{"formula": "orthorhombic PdSe2", "sg": "Pbca", "lab value": "highest zone-centre phonon = 271.5 cm⁻¹ (orthorhombic puckered pentagonal layered, 300 K, Raman)", "xc": "B3LYP", "remark": "it relaxed far from the starting structure; without LO-TO splitting", "top zone-centre optical mode [cm^-1]": 269}